DFT results

Task: estimate the r2SCAN result for NaBiHf2O6 (R3, rhombohedral).
Answer: volume 13.4 A^3/atom

Q: What does r2SCAN give for Nd2O3 (R-3c, rhombohedral) (without spin polarization)?
A: The volume is 16.7 A^3/atom.
In the lab, Nd2O3 (P321) shows a volume of 15.35 Å³/atom (diffraction).

Task: estimate the HSEsol result for LiCd15Ge15BiAs32 (P-4, tetragonal).
Answer: volume 24.8 A^3/atom

Q: What does r²SCAN+rVV10 give for Ag2Al2TeS3 (C2, monoclinic)?
A: The volume is 23.0 A^3/atom.

Task: estimate the r2SCAN result for Th3Ni3Sb4 (R3m, rhombohedral).
Answer: volume 26.5 A^3/atom

Q: What does r²SCAN+rVV10 give for CsAgTe (Pmma, orthorhombic)?
A: The volume is 39.7 A^3/atom.

Task: estimate the r2SCAN result for YB3O6 (Ibam, orthorhombic).
Answer: volume 9.8 A^3/atom

Task: estimate the r2SCAN result for Cu24Al7Pb (Fm-3m, cubic).
Answer: volume 12.5 A^3/atom